Simulation summary

Task: estimate the HSE06 result for AsMnO3 (space group Pnma, No. 62).
Answer: HSE06 band gap reduction on ferromagnetic spin alignment 0.36 eV and HSE06 band gap E_g for ferromagnetic ordering 3.22 eV

Task: estimate the r²SCAN result for Cl6Cs2CuMn (space group C2/m, No. 12).
Answer: magnetic moment per atom 0.40 μB per atom

Q: What does r²SCAN give for LiPH2Se2 (space group C2/m)?
A: The magnetic moment per atom is 0.00 μB per atom.

Q: What does r²SCAN give for Ge5Te6 (space group R-3m, No. 166)?
A: The atomic volume is 27.8 A^3/atom.

Task: estimate the r²SCAN result for delafossite CuO2Sm.
Answer: calculated density 6.20 g/cm3 and formation energy with respect to competing phases 35 meV atom⁻¹

Q: What does GGA-PBEsol give for the (112) face of Cu3Ti2 (space group P4/nmm, No. 129)?
A: The electron work function is 3.94 eV.

Q: What does r²SCAN give for cubic O3Y2 (space group Ia-3, No. 206)?
A: The calculated density is 5.02 g/cm3, the formation energy with respect to competing phases is -550 meV atom⁻¹ and the energy of cohesion is 7.22 eV atom⁻¹.
Experiment gives O3Y2 (Ia-3) a density of 5.033 g/cm³ (theoretical (fully dense) density) and a cohesive energy of 7.257 eV per atom (heats of formation).

Task: estimate the r²SCAN result for Dy2V2O7 (space group Fd-3m).
Answer: shear modulus of elasticity 97 GPa and Young's modulus E 254 GPa

Task: estimate the r²SCAN result for BN (space group P63/mmc).
Answer: atomic volume 9.3 A^3/atom
Experimentally, it has a volume of 9.04 Å³/atom (diffraction).

Q: What does r²SCAN give for Fe2MnSn3 (space group Cmmm, No. 65)?
A: The E_form is 0.02 eV atom⁻¹.

Q: What does r2SCAN+rVV10 give for Ga3Te (space group R-3m)?
A: The atomic volume is 22.0 A^3/atom.

Q: What does r²SCAN give for the (31-1) face of MgO6Sr2Te (space group C2/m, No. 12)?
A: The surface energy is 1.36 J m-2.

Task: estimate the r2SCAN+rVV10 result for the (0001) face of SSb2Se2 (space group R-3m, No. 166).
Answer: ionisation energy 5.41 eV

Q: What does r²SCAN give for CuFNbO3 (space group P-1, No. 2)?
A: The max. atomic moment is 0.70 μ_B, the saturation magnetisation μ_0M_s is 0.00 T and the energy gain of the FM state over the most stable alternative spin configuration is -7 meV per magnetic atom.

Task: estimate the the RPA on formation and cohesion (on r2SCAN's orbitals) result for CuInMg2Se4 (space group I-42m, No. 121).
Answer: RPA formation energy -1.028 eV atom⁻¹ and RPA cohesive energy 3.27 eV atom⁻¹

Q: What does r²SCAN give for the (20-21) face of BiInMg14 (space group P-6m2, No. 187)?
A: The surface energy is 0.64 J m-2.

Q: What does diffusion Monte Carlo on cohesion (with LDA's fixed nodes) give for Cl2LiO4Sb3 (space group Amm2, No. 38)?
A: The atomisation energy per atom calculated with diffusion QMC is 3.82 eV atom⁻¹.

Task: estimate the HSE06 result for C2FeLi2O6 (space group P21/c, No. 14).
Answer: theoretical minimum direct band gap 4.27 eV and calculated density 2.22 g/cm3

Task: estimate the r²SCAN result for the (20-1) face of RbRh5S8 (space group C2/m, No. 12).
Answer: surface energy 0.39 J m-2

Task: estimate the r²SCAN result for H5Mg2Ni2 (space group P4/mmm, No. 123).
Answer: first-step weight loss due to H2 release 0.20 %

Q: What does r²SCAN give for Mn3NiZr2 (space group P63/mmc, No. 194)?
A: The max. atomic moment is 3.29 μ_B, the saturation magnetisation μ_0M_s is 0.94 T, the unsigned degree of spin polarisation at E_F is 51 % and the energy gain of the FM state over the most stable alternative spin configuration is 22 meV per magnetic atom.

Task: estimate the r2SCANh result for AlF6LiMn (space group P321, No. 150).
Answer: r²SCANh bandgap E_g 5.83 eV and r²SCANh direct–fundamental gap difference 0.00 eV

Task: estimate the GGA-PBEsol result for HfN6Zr5 (space group P63/mcm, No. 193).
Answer: shear modulus of elasticity 179 GPa and Young's modulus E 439 GPa

Q: What does r²SCAN give for Heusler GaNi2Ta?
A: The E_form is -0.37 eV atom⁻¹.